Au2Pd2In (space group C2/m); r²SCAN; D_calc: 14.19 g/cm³; mean NN distance: 2.790 Å; cell length a: 8.843 Å; cell length b: 4.097 Å; c lattice constant: 6.285 Å; β angle of the conventional unit cell: 132.1 deg
Ag1 La1 Y1 Zn1 (space group F-43m); PET-OMat-S (machine-learned potential); V/N: 25.7 Å^3/atom
WRh2 (space group Immm); PET-OMat-S (machine-learned potential); formation energy per atom: -0.19 eV/atom
In3 P2 Sb1 (space group I-4m2); PET-OMAD-S (machine-learned potential); V/N: 28.2 Å^3/atom
Ag1 Ca1 H6 Rh1 (space group F-43m); optB88-vdW; formation energy per atom: -0.31 eV/atom
MgCd2Te3 (space group Cmc21); optB86b-vdW; V/N: 34.7 Å^3/atom
Cs3RbNa2Sb2 (space group P3m1); PET-OMAD-S (machine-learned potential); minimum optical phonon frequency ω_min at the Γ point (imaginary modes negative): 31.11 cm-1
B1 C1 La4 Pd2 Zn2 (space group I4/mmm), uniaxial strain ∥ [100]: +2.4%, transverse dimensions constant; MS0; near-Fermi-level density of states (DOS, window half-width ≈ 0.2 eV): 0.578 states/eV per atom
hexagonal MoP; r²SCAN; incompressibility: 230 GPa [experiment: bulk modulus 213 GPa (WC-type hexagonal, powder, 300 K, high-pressure synchrotron XRD)]
Al2 Se4 Zn1 (space group P-42m), uniaxial strain ∥ [110]: +0.75%; HSE; V/N: 24.1 Å^3/atom [experiment: unstrained Al2 Se4 Zn1 (I-4): volume 23.58 Å³/atom (diffraction)]
C1 La1 Mo2 Si2 (space group P4/mmm); vdW-DF-cx; near-Fermi-level density of states (DOS, window half-width ≈ 0.2 eV): 0.490 states/eV per atom
As3 Mg2 P1 Pb1 Sn1 (space group P1); r²SCAN; average distance from Pb to its 4 nearest neighbors: 2.691 Å
F3 O1 W1 (space group Cmcm); r2SCAN+rVV10 (remark: without LO-TO splitting); highest Γ-point phonon frequency: 871 cm-1
Mg4CoPt3Sb4 (space group P-43m); r²SCAN; D_calc: 8.458 g/cm³; mean NN distance: 2.611 Å; cell length a: 6.225 Å; average distance from Co to its 8 nearest neighbors: 2.633 Å; average distance from Pt to its 8 nearest neighbors: 2.719 Å
Ag1 Sn1 Ti1 (space group P6_3/mmc); MACE-MPA-0 (machine-learned potential); V/N: 19.2 Å^3/atom
ordered Sn0.6Si0.4 (space group Imm2), uniaxial strain ∥ [010]: +1%, transverse dimensions constant; r²SCAN; minimum optical phonon frequency ω_min at the Γ point (imaginary modes negative): 40.02 cm-1
In1 Mg1 Y1 Zn2 (space group I-4m2); PET-OMat-S (machine-learned potential); formation energy per atom: -0.30 eV/atom
Mo3W (space group Pm-3n), on the lattice of Ta3W; DFT-LDA (remark: doubtful); near-Fermi-level density of states (DOS, window half-width ≈ 0.2 eV): 0.571 states/eV per atom
Bi2 Rb1 S4 Tl1 (space group C2); GGA-PBEsol; hole effective mass (harmonic mean over directions): 0.607 m_e; shear modulus (VRH average): 8.28 GPa; modulus of elasticity (Hill average): 21.66 GPa; Poisson's ratio νH in the Hill approximation: 0.308; longitudinal sound velocity vl (polycrystalline): 2.259 km s⁻¹
O3 V1 Zn1 (space group Cmcm); SOGGA; average electron effective mass: 1.48 m_e
Heusler TiCu2Al, uniaxial strain ∥ [110]: +1.5%; HISS; near-Fermi-level density of states (DOS, window half-width ≈ 0.2 eV): 0.321 states/eV per atom; mean Fermi speed: 6.718 10⁵ m/s; strain energy: 1.198 meV/atom; uniaxial stress σ (positive in tension): 1.926 GPa
Ca1 Ni1 O6 Ru1 (space group P312); GGA-PBEsol; near-Fermi-level density of states (DOS, window half-width ≈ 0.2 eV): 0.498 states/eV per atom; spin polarisation in the vicinity of the Fermi level: 84.84 %; shear modulus (VRH average): 41.32 GPa; modulus of elasticity (Hill average): 110.3 GPa; C11: 223.2 GPa; C12: 118.2 GPa
Cs2 F6 Li1 Rb3 (space group C2); r²SCAN; D_calc: 3.933 g/cm³; mean NN distance: 2.404 Å; cell length a: 6.522 Å; cell length b: 13.22 Å; c lattice constant: 6.517 Å; β angle of the conventional unit cell: 104.9 deg
Cu1 Pt2 Zn1 (space group Pmmm); GGA-PBEsol; formation energy per atom: -0.36 eV/atom